{"compound": "Hf2S6Zr", "space_group": "P-3m1", "system": "+0.75% [1-100] uniaxial strain", "method": "PBE+D3(BJ)", "mean atomic volume [Å³ per atom]": 22}
{"compound": "B5Co3Ta2Zr", "space_group": "P63/mmc", "method": "DFT (PBE)", "mean atomic volume [Å³ per atom]": 11}
{"compound": "Li2O6TeZr", "space_group": "R3", "method": "SevenNet-l3i5 (machine-learned potential)", "mean atomic volume [Å³ per atom]": 11, "lab value": "volume 10.69 Å³/atom (diffraction)"}
{"compound": "bixbyite gallium oxide", "system": "under 20 GPa", "method": "GFN1-xTB (tight binding)", "mean atomic volume [Å³ per atom]": 10, "lab value": "Ga2O3 (C2/m) at ambient pressure: volume 10.44 Å³/atom (273 K, diffraction)"}
{"compound": "NbMoSe3S", "space_group": "P3m1", "system": "+3% biaxial strain in the (0001) plane", "method": "GFN1-xTB (tight binding)", "mean atomic volume [Å³ per atom]": 19}
{"compound": "MgZnF4", "space_group": "Cmmm", "method": "SevenNet-l3i5 (machine-learned potential)", "mean atomic volume [Å³ per atom]": 12}
{"compound": "Al2F8KTl", "space_group": "Cmmm", "system": "under biaxial strain of -1% in the (001) plane", "method": "DFT (PBEsol)", "mean atomic volume [Å³ per atom]": 13}
{"compound": "AlGaN3Y", "space_group": "C2/m", "method": "DFT (PBEsol)", "mean atomic volume [Å³ per atom]": 11}
{"compound": "Pb2ZrTiO6", "space_group": "Pmm2", "system": "+2% biaxial strain in the (010) plane", "method": "DFT-LDA", "mean atomic volume [Å³ per atom]": 14}
{"compound": "CCd2PY", "space_group": "P4mm", "method": "DFT (PBEsol)", "mean atomic volume [Å³ per atom]": 19}
{"compound": "yttrium orthoaluminate (YAlO3)", "space_group": "R-3c", "system": "under 2.5 GPa", "method": "PET-OMAD-S (machine-learned potential)", "mean atomic volume [Å³ per atom]": 10, "lab value": "YAlO3 (P63/mmc) at ambient pressure: volume 12.34 Å³/atom (diffraction)"}
{"compound": "B4C4ScSr", "space_group": "P4/m", "system": "-3% [110] uniaxial strain", "method": "PET-OMat-S (machine-learned potential)", "mean atomic volume [Å³ per atom]": 10}